Task: estimate the AM05 result for Li2RhInO4 (lithium rhodium indium oxide) in P-3m1.
Answer: electron effective mass 0.63 mₑ

Task: estimate the PBE result for AlGe2TaO6 in Fm-3m (external pressure of 5 GPa).
Answer: electron effective mass 0.27 mₑ

Q: What does PBE give for Cd2SnO4 in Imma (on the lattice of Zn2SnO4)?
A: The electron effective mass is 0.22 mₑ.
As measured, Cd2SnO4 (Fd-3m) has an electron mass of 0.22 m_e (film, method of four coefficients).

Q: What does PBEsol give for BaAl2TiO6 (barium aluminum titanium oxide) in R32?
A: The electron effective mass is 1.00 mₑ.

Task: estimate the PBE result for K5AuPSb in P6_3mc.
Answer: electron effective mass 0.26 mₑ

Task: estimate the PBEsol result for chalcopyrite AgInS2 in I-42d (remark: doubtful: the gap is so narrow that the bands may be inverted).
Answer: electron effective mass 0.06 mₑ

Task: estimate the r²SCAN result for an atomically thin sheet of In6Se5S.
Answer: electron effective mass 0.21 mₑ

Task: estimate the GLLB-SC result for an atomically thin sheet of WMo3S8 (tungsten molybdenum sulfide) (uniaxially strained by +1.5% along a shortest lattice vector).
Answer: electron effective mass 0.38 mₑ

Task: estimate the rev-vdW-DF2 result for SnBr4 (tin bromide) in P2_1/c ([010], [001] shear strain component = +2.25%).
Answer: electron effective mass 0.62 mₑ

Task: estimate the PBEsol result for wurtzite MgO in P63mc (+1% biaxial strain in the (11-20) plane).
Answer: electron effective mass 0.34 mₑ

Q: What does PBEsol+D3 give for MgSiO3 in R32 (under uniaxial strain of +1.2% in the [1-100] direction)?
A: The electron effective mass is 0.36 mₑ.

Task: estimate the PBE+D3(BJ) result for In3GaSe4 (indium gallium selenide) in P3m1 (under uniaxial strain of +1% in the [0001] direction).
Answer: electron effective mass 0.08 mₑ

Q: What does PBEsol give for Hf3Zr3N4O6 in Cm ([001], [100] shear strain component = +0.75%)?
A: The electron effective mass is 1.00 mₑ.

Q: What does PBEsol give for HfZrGe2O8 in I-4m2?
A: The electron effective mass is 0.50 mₑ.

Task: estimate the PBEsol result for BaSrZr2O6 in Pmm2 (+1.5% uniaxial strain along [001]).
Answer: electron effective mass 0.59 mₑ

Q: What does PBEsol give for HfSiC2 in P63mc?
A: The electron effective mass is 0.50 mₑ.

Task: estimate the LDA result for NaNbSe2 (sodium niobium selenide) in P6_3/mmc.
Answer: electron effective mass 0.49 mₑ

Q: What does PBEsol give for CaAl2SnO6 (calcium aluminum tin oxide) in R32 (external pressure of 15 GPa)?
A: The electron effective mass is 0.33 mₑ.

Q: What does PBE+D3(BJ) give for orthorhombic SiS2?
A: The electron effective mass is 0.92 mₑ.

Q: What does PBE give for HfSnTi2O8 (hafnium tin titanium oxide) in P2?
A: The electron effective mass is 3.77 mₑ.

Task: estimate the PBE result for Al3AsSb2 in P3m1.
Answer: electron effective mass 0.10 mₑ

Q: What does LDA give for RbNaPb2I6 (rubidium sodium lead iodide) in P4/mmm?
A: The electron effective mass is 0.13 mₑ.

Q: What does RPBE give for Hf2N2S in P6_3/mmc (under biaxial strain of -3% in the (0001) plane)?
A: The electron effective mass is 0.40 mₑ.

Task: estimate the PBEsol result for Cu2InAlO4 (copper indium aluminum oxide) in C2/m (under biaxial strain of +0.5% in the (010) plane).
Answer: electron effective mass 0.50 mₑ